First-principles data

[PBEsol] ScNbO4 (Cmc21), +0.8% biaxial strain in the (001) plane (remark: without LO-TO splitting): top zone-centre optical mode = 937 1/cm
[MACE-MPA-0 (machine-learned potential)] Y4O (#221) (remark: without LO-TO splitting): top zone-centre optical mode = 265 1/cm
[HSE06] Cu4PtTa (#216) (remark: without LO-TO splitting): top zone-centre optical mode = 377 1/cm
[r²SCAN] Mg4Au4Cd3Ga (P-43m) (remark: without LO-TO splitting): top zone-centre optical mode = 224 1/cm
[PBEsol] ZnIrLa (#187), +1.6% uniaxial strain parallel to [1-100] (remark: without LO-TO splitting): top zone-centre optical mode = 226 1/cm
[PBEsol] AlHBr (#71) (remark: without LO-TO splitting): top zone-centre optical mode = 4074 1/cm
[r²SCAN] Ir2ZrCa (#123), ε_biax = -4.5% in the (001) plane, all other strains zero (remark: without LO-TO splitting): top zone-centre optical mode = 285 1/cm
[r²SCAN] ordered LuCl1.5I1.5 (#174) (remark: without LO-TO splitting): top zone-centre optical mode = 277 1/cm
[r²SCAN] carborundum (#24) (remark: without LO-TO splitting): top zone-centre optical mode = 839 1/cm [experimental value: SiC (3-layer polytype, F-43m): highest zone-centre phonon = 795 cm⁻¹ (Raman)]
[r²SCAN] AlCo4Nb (#216) (remark: without LO-TO splitting): top zone-centre optical mode = 399 1/cm
[MACE-MPA-0 (machine-learned potential)] SnCu5 (#155) (remark: without LO-TO splitting): top zone-centre optical mode = 220 1/cm
[PBEsol] InAlRbCsO4 (#10) (remark: without LO-TO splitting): top zone-centre optical mode = 521 1/cm
[r2SCAN+rVV10] Ti3ZrS7Se (#156) (remark: without LO-TO splitting): top zone-centre optical mode = 384 1/cm
[PET-OMAD-S (machine-learned potential)] AlAu2BSe4 (#82) (remark: without LO-TO splitting): top zone-centre optical mode = 531 1/cm
[PBEsol] ordered Mg0.75Zn0.25O (#166), uniaxially strained by +1.6% along [1-100], zero transverse strain (remark: without LO-TO splitting): top zone-centre optical mode = 637 1/cm
[PBEsol] Al3Cu (#223) (remark: without LO-TO splitting): top zone-centre optical mode = 519 1/cm
[PBEsol] In3NP2 (#21) (remark: without LO-TO splitting): top zone-centre optical mode = 465 1/cm
[PET-OMat-S (machine-learned potential)] TiCdAg2S2Te2 (#42) (remark: without LO-TO splitting): top zone-centre optical mode = 383 1/cm
[r²SCAN] BeAg2GeTe4 (I-42m), on the lattice of BeAg2SnTe4 (remark: without LO-TO splitting): top zone-centre optical mode = 396 1/cm
[r²SCAN] Pd2W (#71) (remark: without LO-TO splitting): top zone-centre optical mode = 224 1/cm
[PET-MAD-S 1.6 (machine-learned potential)] GaIn5Rh4Ru2 (#107) (remark: without LO-TO splitting): top zone-centre optical mode = 229 1/cm
[HSE06] K3LuBrCl5 (P1) (remark: without LO-TO splitting): top zone-centre optical mode = 261 1/cm
[r²SCAN] Al2GaBP4 (#160), (0001)-plane biaxial strain: +1.2% (remark: without LO-TO splitting): top zone-centre optical mode = 725 1/cm
[HSE06] NiTi2La (#123) (remark: without LO-TO splitting): top zone-centre optical mode = 199 1/cm